Ga<sub>7</sub>P<sub>4</sub>Sb<sub>3</sub> (space group Cm, no. 8) | PET-MAD-S 1.6 (machine-learned potential) | B<sub>0</sub>: 63 GPa
Chevrel phase Mo<sub>6</sub>CaS<sub>8</sub>, -0.8% [0001] uniaxial strain | rev-vdW-DF2 | theoretical bandgap energy: 0.0 eV [experimental value: unstrained Mo6CaS8 (Chevrel phase, R-3): band gap 0 eV (a metal, no gap)]
Ba<sub>2</sub>ZrTiO<sub>6</sub> (barium zirconium titanium oxide) (space group Fm-3m, no. 225) | hybrid DFT (HSE06) | theoretical bandgap energy: 3.9 eV [experimental value: Ba2ZrTiO6 (alloy, Pm-3m): band gap 3.3 eV (diffuse reflectance)]
MgSnO<sub>2</sub> (magnesium tin oxide) (space group P4<sub>2</sub>mc, no. 105) | DFT (r2SCAN) | energy relative to the ordered Imma structure: 17.89 meV per atom
InGaS<sub>3</sub> (indium gallium sulfide) (space group C2/m, no. 12), +1% biaxial strain in (001), no Poisson relaxation | DFT (r2SCAN) | average nearest-neighbor distance ⟨d<sub>NN</sub>⟩: 2.347 Å | minimum first-shell distance around In: 2.565 Å | distance from indium to the furthest atom in its first coordination sphere: 2.908 Å
SnGeS<sub>2</sub> (space group Cm, no. 8) | DFT (LDA) | polycrystalline shear modulus in the Voigt-Reuss-Hill approximation: 34.22 GPa | modulus of elasticity (Hill average): 85.08 GPa | Hill-averaged Poisson ratio: 0.243 | isotropic aggregate V<sub>P</sub>: 4.459 km s⁻¹ | shear sound speed (polycrystalline): 2.597 km s⁻¹ | Debye temperature Θ<sub>D</sub> from the average sound velocity: 311.4 K
Cu<sub>6</sub>CSe (space group P-6m2, no. 187) | PET-MAD-S 1.6 (machine-learned potential) | lowest zone-center optical phonon frequency (negative if imaginary): -292.3 cm-1
Sr2RuNbO6 (space group P4/mmm), -2% uniaxial strain along [110] | DFT (PBE) | avg. transverse strain ε<sub>T</sub>: 0.624 %
zinc-blende CdTe (space group F-43m, no. 216), -4.5% strain along the [111] axis, no transverse cell relaxation | Stillinger-Weber (force field) (remark: without LO-TO splitting) | highest Γ-point phonon frequency: 176 cm-1 [experimental value: unstrained CdTe (F-43m): highest zone-centre phonon 141 cm⁻¹ (Raman scattering)]
LaScIr<sub>4</sub> intermetallic (space group F-43m, no. 216) | PET-OMat-S (machine-learned potential) (remark: without LO-TO splitting) | highest Γ-point phonon frequency: 215 cm-1
In<sub>4</sub>SeS<sub>3</sub> (space group P3m1, no. 156) | PET-OMAD-S+D3(BJ) (machine-learned potential) | lowest zone-center optical phonon frequency (negative if imaginary): 23.74 cm-1
LiSi (space group Fd-3m) | AM05 | D(E) averaged from about 0.2 eV below to about 0.2 eV above E<sub>F</sub>: 0.425 states/eV per atom
BeSeO4 (space group I-4) | DFT (PBEsol) | enthalpy of formation: -1.4 eV per atom [experimental value: BeSeO4 (phase not stated): formation enthalpy -890.36 kJ/mol (298.15 K)]
InNbC<sub>2</sub> (indium niobium carbide) (space group P3m1, no. 156), P3m1 ordered phase, 25% dissimilar pairs | DFT (PBE) (remark: doubtful: it includes the strain energy of another functional's geometry) | energy relative to the ordered P63mc structure: 57.09 meV per atom
HfSi<sub>2</sub>O<sub>6</sub> (space group C222, no. 21) | PET-OMAD-S (machine-learned potential) | atomic volume: 17 Å³/atom
TaSi<sub>2</sub> (tantalum silicide) (space group I4/mmm, no. 139) | DFT (PBE) | B<sub>0</sub>: 180 GPa [experimental value: TaSi2 (P6422): bulk modulus 192.5 GPa (295 K, resonant ultrasound spectroscopy)]
GdYSb<sub>2</sub> (gadolinium yttrium antimonide) (space group R-3m, no. 166) | DFT (PBE) | theoretical bandgap energy: 0.0 eV
Ag<sub>3</sub>Pt intermetallic (space group Pm-3m, no. 221) | PET-OMat-S (machine-learned potential) | isotropic aggregate V<sub>P</sub>: 3.659 km s⁻¹ | shear sound speed (polycrystalline): 1.684 km s⁻¹ | Debye temperature Θ<sub>D</sub> from the average sound velocity: 219.6 K
SnSb2Se2Te2 (space group R-3m) | SCAN | D(E) averaged from about 0.2 eV below to about 0.2 eV above E<sub>F</sub>: 0.267 states/eV per atom
AgAl intermetallic (space group Pm, no. 6), under biaxial strain of -1.5% in the (001) plane | DFT (r2SCAN) | atomic volume: 16 Å³/atom [experimental value: unstrained AgAl (R-3m): volume 17.18 Å³/atom (diffraction)]
ZrVS<sub>2</sub>Se<sub>2</sub> (space group Pm, no. 6), +2% [001] uniaxial strain | PBE+D3(BJ) | distance from selenium to the furthest atom in its first coordination sphere: 2.689 Å | avg. transverse strain ε<sub>T</sub>: -0.452 %
NaLiMn<sub>2</sub>O<sub>3</sub> (sodium lithium manganese oxide) (space group P2<sub>1</sub>2<sub>1</sub>2<sub>1</sub>, no. 19) | PBE+U | net magnetization: 0.0 Bohr magnetons per atom
Ti (space group Fm-3m, no. 225), +1.6% [110] uniaxial strain | spline MEAM (force field) | atomic volume: 18 Å³/atom [experimental value: unstrained Ti (P63/mmc): volume 17.64 Å³/atom (diffraction)]
Cd2SeS (space group P-4m2), -1% uniaxial strain along [100] | DFT (PBE) | hole conductivity effective mass (directional harmonic mean): 0.220 m_e